DFT results

We ran r2SCAN+U, at 300 K with vibrations on BaGd<sub>2</sub>NiO<sub>5</sub> (Immm) and found that its finite-temperature volume V at room temperature (r²SCAN+U, vibrations included) is 14.30 Å3/atom. In experiments on BaGd2NiO5 (Immm), the volume is 14.07 Å³/atom (diffraction).
We ran r2SCAN+U, at 300 K with vibrations on 1T-Li<sub>2</sub>NiO<sub>2</sub> and found that its finite-temperature volume V at room temperature (r²SCAN+U, vibrations included) is 8.50 Å3/atom. As measured, Li2NiO2 (Immm) has a volume of 9.39 Å³/atom (diffraction).
We ran r2SCAN+U, at 300 K with vibrations on inverse spinel nickel ferrite (Imma) and found that its finite-temperature volume V at room temperature (r²SCAN+U, vibrations included) is 10.52 Å3/atom.
We ran r2SCAN+U, at 300 K with vibrations on SrBi<sub>3</sub>Fe<sub>3</sub>TiO<sub>12</sub> (R3) and found that its finite-temperature volume V at room temperature (r²SCAN+U, vibrations included) is 12.56 Å3/atom.
We ran r2SCAN+U, at 300 K with vibrations on CrGeO<sub>4</sub> (C2/m) and found that its finite-temperature volume V at room temperature (r²SCAN+U, vibrations included) is 9.55 Å3/atom.